First-principles data

InGaO3 (indium gallium oxide) [Pnma, No. 62] by HSE06 hybrid DFT => calculated band gap 3.40 eV [experiment: InGaO3 (β-Ga2O3 type, C2/m): band gap 3.3 eV (approximate)]
orthorhombic zinc germanium nitride by DFT (PBEsol) => lattice constant a 5.459 Å, lattice constant b 6.420 Å, lattice constant c 5.197 Å, density 6.054 g/cm³, mean distance to the nearest neighbour 1.906 Å [experiment: a = 5.467, b = 6.446, c = 5.191 Å (powder XRD, on the paper's own axes)]
zinc-blende silver(I) bromide by DFT (PBE) => calculated band gap 1.04 eV [experiment: AgBr (Fm-3m): band gap 2.8 eV (probably from optical gap)]
boron nitride [P-6m2, No. 187] by GW (G0W0@PBE) => calculated band gap 5.79 eV [experiment: optical gap 6.04 eV (deep-UV cryogenic micro-photoluminescence of the exciton)]
ordered InAl0.5Ga0.5S3 [Cm, No. 8] by HSE06@PBE => calculated band gap 2.04 eV
LiAlTaP3 (lithium aluminum tantalum phosphide) [Ama2, No. 40] by DFT (PBEsol) => energy of formation -0.32 eV per atom
Ge2 Sc2 Te5 [P-3m1, No. 164] by DFT-LDA => hole mass (harmonic mean over directions) 0.780 m_e
ordered WS1.25Se0.75 [Pm, No. 6], -0.5% (001) biaxial strain by r2SCAN meta-GGA => calculated band gap 0.99 eV